First-principles data

HSE06 gives cubic Ca6ZrSe8 (space group Fm-3m, cubic) (-2.25% (001) biaxial strain) a calculated density of 4.043 g/cm3, a mean distance to the closest neighbouring atom of 2.805 angstrom, a minimum first-shell distance around Ca of 2.883 angstrom, a maximum distance from Ca to its first-shell neighbors of 2.981 angstrom and a relative change in the (001) interplanar spacing of 0.930 %.
r2SCAN gives K2HfWO6 (space group Fm-3m) a calculated density of 6.904 g/cm3, a mean distance to the closest neighbouring atom of 2.128 angstrom, a lattice parameter a of 8.022 angstrom and a ⟨d⟩ from the Hf site to its 6 NNs of 2.079 angstrom.
r2SCAN predicts that Ca2Cu (space group I4/mmm) has a calculated density of 2.796 g/cm3, a mean distance to the closest neighbouring atom of 3.069 angstrom, a lattice parameter a of 3.602 angstrom, a unit-cell edge length c of 13.15 angstrom and a ⟨d⟩ from the Cu site to its 8 NNs of 3.069 angstrom.
r2SCAN gives VTa2B2 (space group P4/mbm) a calculated density of 12.41 g/cm3, a mean distance to the closest neighbouring atom of 2.192 angstrom, a lattice parameter a of 5.994 angstrom, a unit-cell edge length c of 3.235 angstrom and a ⟨d⟩ from the Ta site to its 6 NNs of 2.410 angstrom.
r2SCAN gives tetragonal Cs2Li2SeTe (space group P4mm, tetragonal) a calculated density of 4.179 g/cm3, a mean distance to the closest neighbouring atom of 3.075 angstrom, a lattice parameter a of 4.862 angstrom, a unit-cell edge length c of 8.174 angstrom and an average distance from the Cs site to its first coordination shell of 3.856 angstrom.
r2SCAN predicts that hexagonal Mg2W3O8 (space group P6_3mc, hexagonal) (remark: doubtful: the cells may differ in a second way, such as a distortion that only some of them made, so their differences needn't come from the stated change) has a calculated density of 8.081 g/cm3, a mean distance to the closest neighbouring atom of 1.973 angstrom, a lattice parameter a of 5.762 angstrom, a unit-cell edge length c of 10.40 angstrom and a ⟨d⟩ from the W site to its 6 NNs of 2.040 angstrom.
PBEsol predicts that hexagonal ZrPtSn (space group P-62m, hexagonal) has a calculated density of 11.50 g/cm3, a mean distance to the closest neighbouring atom of 2.723 angstrom, a lattice parameter a of 7.109 angstrom, a unit-cell edge length c of 4.010 angstrom and a ⟨d⟩ from the Sn site to its 4 NNs of 2.699 angstrom.
PBEsol gives rhombohedral Ti3NbC2 (space group R-3m, rhombohedral) a calculated density of 5.504 g/cm3, a mean distance to the closest neighbouring atom of 2.108 angstrom, a lattice parameter a of 6.149 angstrom, a unit-cell edge length c of 14.40 angstrom and a ⟨d⟩ from the Nb site to its 3 NNs of 2.129 angstrom.
r2SCAN predicts that orthorhombic Si7C (space group Pmm2, orthorhombic) has a calculated density of 2.504 g/cm3, a mean distance to the closest neighbouring atom of 2.138 angstrom, a lattice parameter a of 3.635 angstrom, a cell length b of 7.357 angstrom, a unit-cell edge length c of 5.173 angstrom and an average distance from the Si site to its first coordination shell of 2.266 angstrom.
r2SCAN gives rhombohedral NaCaMgInBr6 (space group R3, rhombohedral) a calculated density of 3.667 g/cm3, a mean distance to the closest neighbouring atom of 2.795 angstrom, a lattice parameter a of 7.520 angstrom, a unit-cell edge length c of 18.91 angstrom and a ⟨d⟩ from the Mg site to its 6 NNs of 2.694 angstrom.
rVV10 predicts that InAlO2 (space group Cm) has a calculated density of 4.105 g/cm3, a mean distance to the closest neighbouring atom of 1.926 angstrom, a lattice parameter a of 5.132 angstrom, a cell length b of 12.41 angstrom, a unit-cell edge length c of 5.089 angstrom and a β (conventional cell) of 119.8 deg.
r2SCAN predicts that LaAg2Si2 (space group I4/mmm) has a calculated density of 6.898 g/cm3, a mean distance to the closest neighbouring atom of 2.638 angstrom, a lattice parameter a of 4.312 angstrom, a unit-cell edge length c of 10.64 angstrom and a ⟨d⟩ from the Si site to its 5 NNs of 2.564 angstrom. In the lab, LaAg2Si2 (I4/mmm) shows a = 4.295, c = 10.64 Å (diffraction).
r2SCAN predicts that rhombohedral MgZn4Se3Te2 (space group R3m, rhombohedral) has a calculated density of 5.003 g/cm3, a mean distance to the closest neighbouring atom of 2.502 angstrom, a lattice parameter a of 4.180 angstrom, a unit-cell edge length c of 51.19 angstrom and a ⟨d⟩ from the Zn site to its 4 NNs of 2.547 angstrom.
r2SCAN predicts that tetragonal CaMgO2 (space group P4/nmm, tetragonal) has a calculated density of 3.164 g/cm3, a mean distance to the closest neighbouring atom of 2.029 angstrom, a lattice parameter a of 3.737 angstrom, a unit-cell edge length c of 7.245 angstrom and a ⟨d⟩ from the Ca site to its 14 NNs of 2.928 angstrom.
HSE06 gives tetragonal ScNbO4 (space group I4_1/a, tetragonal) a calculated density of 5.126 g/cm3, a mean distance to the closest neighbouring atom of 1.920 angstrom, a lattice parameter a of 4.991 angstrom, a unit-cell edge length c of 10.50 angstrom and a ⟨d⟩ from the Sc site to its 8 NNs of 2.229 angstrom.
r2SCAN gives orthorhombic Zr3Hf2TiGe2Si (space group Amm2, orthorhombic) a calculated density of 8.233 g/cm3, a mean distance to the closest neighbouring atom of 2.719 angstrom, a lattice parameter a of 3.783 angstrom, a cell length b of 12.59 angstrom, a unit-cell edge length c of 7.216 angstrom and an average distance between Ti and its 12 nearest neighbours of 2.974 angstrom.
r2SCAN gives rhombohedral SrPtZn2 (space group R3m, rhombohedral) a calculated density of 7.635 g/cm3, a mean distance to the closest neighbouring atom of 2.687 angstrom, a lattice parameter a of 4.401 angstrom, a unit-cell edge length c of 16.09 angstrom and a ⟨d⟩ from the Pt site to its 6 NNs of 2.597 angstrom.
r2SCAN predicts that monoclinic Sc2InYN4 (space group Cm, monoclinic) has a calculated density of 5.764 g/cm3, a mean distance to the closest neighbouring atom of 2.272 angstrom, a lattice parameter a of 10.83 angstrom, a cell length b of 3.297 angstrom, a unit-cell edge length c of 5.726 angstrom and a β (conventional cell) of 99.70 deg.
r2SCAN gives ScTiP2 (space group R-3m) a calculated density of 3.790 g/cm3, a mean distance to the closest neighbouring atom of 2.545 angstrom, a lattice parameter a of 3.622 angstrom, a unit-cell edge length c of 17.91 angstrom and a ⟨d⟩ from the Ti site to its 6 NNs of 2.520 angstrom.
r2SCAN gives tetragonal LaTeO (space group I4/mmm, tetragonal) a calculated density of 6.121 g/cm3, a mean distance to the closest neighbouring atom of 2.526 angstrom, a lattice parameter a of 4.235 angstrom, a unit-cell edge length c of 17.09 angstrom and an average distance from the Te site to its first coordination shell of 2.730 angstrom.
r2SCAN predicts that orthorhombic MnPd3O6 (space group Cmmm, orthorhombic) has a calculated density of 7.016 g/cm3, a mean distance to the closest neighbouring atom of 2.006 angstrom, a lattice parameter a of 7.164 angstrom, a cell length b of 9.920 angstrom, a unit-cell edge length c of 3.132 angstrom and an average distance between Pd and its 4 nearest neighbours of 1.991 angstrom.
r2SCAN gives tetragonal AgCaAsS4 (space group I-4, tetragonal) a calculated density of 3.280 g/cm3, a mean distance to the closest neighbouring atom of 2.319 angstrom, a lattice parameter a of 5.544 angstrom, a unit-cell edge length c of 11.57 angstrom and a ⟨d⟩ from the Ca site to its 4 NNs of 2.730 angstrom.
r2SCAN gives triclinic Au4Se4Br3F (space group P1, triclinic) a calculated density of 6.648 g/cm3, a mean distance to the closest neighbouring atom of 2.348 angstrom, a lattice parameter a of 6.046 angstrom, a cell length b of 7.420 angstrom, a unit-cell edge length c of 8.021 angstrom and an average distance from the F site to its first coordination shell of 1.979 angstrom.
r2SCAN gives monoclinic BaMgYWO6 (space group Cm, monoclinic) a calculated density of 6.620 g/cm3, a mean distance to the closest neighbouring atom of 2.069 angstrom, a lattice parameter a of 9.595 angstrom, a cell length b of 5.990 angstrom, a unit-cell edge length c of 5.627 angstrom and a β (conventional cell) of 124.6 deg.